DFT results

zircon-type VScO4 [I4_1/amd]
functional: DD-r2SCANH
theoretical minimum direct band gap: 4.898 eV
measured: optical gap = 3.49 eV (77 K, lowest band of the luminescence excitation spectrum)

Zn2AgY3 [P-3m1]
functional: r2SCAN meta-GGA
mean density of states in a window of roughly ±0.2 eV centred on EF: 0.768 states/eV per atom
isotropically averaged Drude plasma energy: 3.875 eV
ħω_p,ab: 4.068 eV
intraband plasma energy for polarisation parallel to the c axis: 3.455 eV
bulk resistivity × MFP, directional mean: 14.68 10⁻¹⁶ Ω m²
basal-plane ρλ: 13.40 10⁻¹⁶ Ω m²

NbAlO4 [Pnc2]
functional: DFT (PBEsol)
shear modulus (VRH average): 80.35 GPa
aggregate Young's modulus Y (VRH): 212.6 GPa
polycrystalline Poisson's ratio ν (Hill average): 0.323
longitudinal acoustic velocity (polycrystalline average): 7.793 km/s
vt (polycrystal): 3.986 km/s

Mg4RbP2As [P4/mmm], +3.6% uniaxial strain along [100], other dimensions held
functional: DFT-LDA
E(ε) − E(0): 8.384 meV per atom
uniaxial stress (+ tensile, − compressive): 3.112 GPa

Cu2Ba2STeSe [Cm], -1% biaxial strain in the (001) plane
functional: DFT (PBEsol)
remark: without LO-TO splitting
ω_max(Γ): 280 cm-1

SnPb2Mg2S5 [R3m], -2.4% uniaxial strain along [0001]
functional: DFT (PBEsol)
E(ε) − E(0): 2.862 meV per atom
uniaxial stress (+ tensile, − compressive): -1.689 GPa

Al2GeS [I-42d], -1.5% biaxial strain in the (110) plane, other dimensions held
functional: DFT (PBEsol)
theoretical minimum direct band gap: 1.331 eV

Ge3Si7 [R3m], +1.5% biaxial strain in the (0001) plane, other dimensions held
functional: MACE-MPA-0 (machine-learned potential)
lowest zone-centre optic mode frequency (negative when imaginary): 61.75 cm-1

Li2SiN2 [I4/mmm], on the lattice of Li2CN2
functional: AM05
remark: doubtful
harmonic average of the effective mass of holes over crystal directions: 1.483 m_0

Pd2MgBa [R-3m]
functional: SOGGA
average volume per atom: 24 Å³ per atom

Ru3Pd3Ta2Si4 [I4/mmm]
functional: vdW-DF-cx
mean density of states in a window of roughly ±0.4 eV centred on EF: 0.651 states/eV per atom

CoAl3 [P4/mmm]
functional: DFT (PBEsol)
lowest zone-centre optic mode frequency (negative when imaginary): 99.43 cm-1